First-principles data

Q: What does EAM (force field) give for the (110) surface of Fe2Co2PtNi (P4/mmm) (8.2 Å film)?
A: The E_surf is 2.05 J/m^2.

Q: What does GGA-PBE give for the Fe_Al defect in cubic Pt3Al (Pm-3m) (1 out of 8)?
A: The electronic DOS in a window of about ±0.4 eV centered on the Fermi energy is 0.634 states/eV per atom, the spin polarisation in the vicinity of the Fermi level is 0.13 %, the net magnetic moment of the simulation cell (spin only) is 4.745 Bohr magnetons and the largest local magnetic moment (spin contribution) is 3.431 Bohr magnetons.

Q: What does SCAN give for orthorhombic ZrPtSi (Pnma) (remark: doubtful: it includes the strain energy of another functional's geometry)?
A: The formation energy from the elements is -1.35 eV per atom.

Q: What does r²SCAN give for the neutral v_Na defect (site 4 of 4) in monoclinic Na4Mg4Sb3P (Cm) (48-atom cell, μ_i = μ_i(pure element))?
A: The formation enthalpy is 1.85 eV.

Task: estimate the PET-OMat-S (machine-learned potential) result for a (11-20) slab of γ-molybdenum monocarbide (P-6m2) (4.3 Å thin film).
Answer: E_surf 3.45 J/m^2

Task: estimate the PBE+D3(BJ) result for a neutral C vacancy (site 1 of 3) in SnSi4C5 (I-4m2) (50-atom cell).
Answer: net magnetic moment of the simulation cell (spin only) 2 Bohr magnetons and largest local magnetic moment (spin contribution) 0.122 Bohr magnetons

Task: estimate the GGA-PBEsol result for tetragonal AlAs (aluminum arsenide) (I-4m2) (biaxially strained by -1% in the (001) plane).
Answer: length of lattice vector a 3.974 angstrom and lattice parameter c 5.750 angstrom

As measured, BaSnO3 (Pm-3m) has a shear modulus of 99.9 GPa (cubic, ceramic), a Young's modulus of 244 GPa (cubic, ceramic) and a Poisson's ratio of 0.221 (polycrystal, 95% dense, ultrasonic pulse-echo).
Q: What does r2SCAN+D3(BJ) give for cubic barium stannate (Pm-3m)?
A: The arithmetic mean of the Voigt and Reuss shear moduli is 106.6 GPa, the Hill-averaged Young's modulus is 263.9 GPa, the elastic tensor component C11 is 311.0 GPa, the elastic tensor component C12 is 96.67 GPa, the elastic tensor component C44 is 106.2 GPa and the ν_VRH is 0.238.

Task: estimate the r²SCAN result for a free-standing 2D crystal of HfZrS3Te.
Answer: length of lattice vector a 3.742 angstrom, b 6.492 angstrom and thickness between the outermost atoms 3.304 angstrom

Q: What does GGA-PBE give for a (001) slab of B11 TiCu (11.7 Å thin film)?
A: The computed band gap is 0.00 eV.

Q: What does GGA-PBEsol give for a (100) slab of orthorhombic ordered NbAs0.5P0.5 (Pmm2) (15.2 Å thin film)?
A: The E_surf is 2.62 J/m^2.

Q: What does GGA-PBEsol give for the neutral P_Al defect (next to 1 As and 3 P) in monoclinic Ga2AlPAs2 (Pm) (24-atom cell, μ_i = μ_i(pure element))?
A: The formation enthalpy is 2.62 eV.

Q: What does GGA-PBEsol give for a (001) slab of Si (silicon) (slab thickness 16.3 Å, H-passivated)?
A: The slab thickness between the outermost non-H nuclei is 14.89 angstrom and the closest contact distance among atoms other than hydrogen is 2.342 angstrom.

Task: estimate the r²SCAN result for a neutral O interstitial in cristobalite-type BPO4 (I-4) (48-atom cell).
Answer: maximum host-atom displacement 0.723 angstrom

Task: estimate the GGA-PBEsol result for triclinic GaAl2PSbAs (P1) (remark: doubtful).
Answer: hole effective mass (harmonic mean over directions) 0.207 mₑ

Task: estimate the PET-MAD-S 1.6 (machine-learned potential) result for monoclinic B2NAs (C2/m) (remark: doubtful: it relaxed to a cell whose proportions differ from the given one's by over 8%).
Answer: atomic volume 10.7 Å³ per atom

Q: What does r²SCAN give for monoclinic MgBe3O4 (Cm) (remark: doubtful: it includes the strain energy of another functional's geometry)?
A: The formation energy from the elements is -2.85 eV per atom.

Task: estimate the GGA-PBE result for the (001) surface of orthorhombic PtSi (Pnma) (9.0 Å film).
Answer: E_surf 1.45 J/m^2

Task: estimate the HSE06 result for the Ga_Si defect in monoclinic Mg2GeSiN4 (P2_1) (1 out of 4).
Answer: computed largest energy gap near the Fermi level 3.975 eV, computed E_LUMO − E_HOMO 0.220 eV, net magnetic moment of the simulation cell (spin only) 0.999 Bohr magnetons and largest local magnetic moment (spin contribution) 0.322 Bohr magnetons

Q: What does HSE06@PBE give for a (010) slab of orthorhombic BaCa2F6 (Immm) (11.7 Å thin film)?
A: The computed minimum vertical band gap is 7.326 eV.

Q: What does GGA-PBE give for a (110) slab of tetragonal Fe2CoPd (P4/mmm) (7.6 Å thin film)?
A: The computed band gap is 0.00 eV.

Task: estimate the PET-OMAD-S (machine-learned potential) result for rhombohedral ordered SnS1.5Se0.5 (R-3m).
Answer: atomic volume 23.7 Å³ per atom

Q: What does GGA-PBE give for the Au_Mg defect in hexagonal MgVAs2 (P6_3/mmc) (1 out of 8)?
A: The electronic DOS in a window of about ±0.4 eV centered on the Fermi energy is 0.424 states/eV per atom, the spin polarisation in the vicinity of the Fermi level is -3.09 %, the net magnetic moment of the simulation cell (spin only) is 6.686 Bohr magnetons and the largest local magnetic moment (spin contribution) is 0.903 Bohr magnetons.

Q: What does r²SCAN give for PbFCl-type samarium oxychloride?
A: The net spin moment is 1.67 μB per atom.